At the r²SCAN level, trigonal InAl2N3 [#164] shows a V/N of 10 Å³ per atom.
At the PBE+D3(BJ) level, trigonal Al4TeSe2S [#143] shows a V/N of 25 Å³ per atom.
According to PBE, hexagonal Ca3PBi [#187] has a V/N of 37 Å³ per atom.
As measured, unstrained TaAgO3 (R3c) has a volume of 12.10 Å³/atom (diffraction). According to PET-OMat-S (machine-learned potential), cubic perovskite TaAgO3 ((001) in-plane biaxial strain of +3%) has a V/N of 13 Å³ per atom.
At the rigid-ion Morse (force field) level, monoclinic ordered Mg0.5Zn0.5O [#12] ((001) in-plane biaxial strain of +1.5%) shows a V/N of 9 Å³ per atom.
At the PBE+D3(BJ) level, trigonal SnZrS3Se [#156] (at 6 gigapascals) shows a V/N of 20 Å³ per atom.
According to PET-MAD-S 1.6 (machine-learned potential), trigonal ordered Ga0.25Al0.75N [#156] has a V/N of 11 Å³ per atom.
When TaYO4 (P2/c) is measured, the volume is 12.21 Å³/atom (diffraction). At the vdW-DF2 level, tetragonal TaYO4 [#119] shows a V/N of 16 Å³ per atom.
According to PET-MAD-S 1.6 (machine-learned potential), rhombohedral ordered Sn0.5Ge0.2Si0.3 [#160] (uniaxial [0001] strain of +3%) has a V/N of 28 Å³ per atom.
At the LDA level, MgCd2S3 [P63mc] shows a V/N of 24 Å³ per atom.
In experiments on unstrained Lu2Si2O7 (C2/m), the volume is 12.51 Å³/atom (293 K, diffraction). At the MACE-MPA-0 (machine-learned potential) level, cubic Lu2Si2O7 [#227] (uniaxial [110] strain of +0.5%) shows a V/N of 10 Å³ per atom.
According to TPSS, cubic TiHfSrBaO6 [#216] has a V/N of 13 Å³ per atom.
According to PBE, monoclinic Ti3VSi2Ge2 [#6] has a V/N of 15 Å³ per atom.
According to PBE, rhombohedral RhH3 [#167] has a V/N of 7 Å³ per atom.
According to PBE+U, monoclinic Mo3VCs2O12 [#5] has a V/N of 16 Å³ per atom.
According to LDA, rhombohedral GaSc3O6 [#146] has a V/N of 11 Å³ per atom.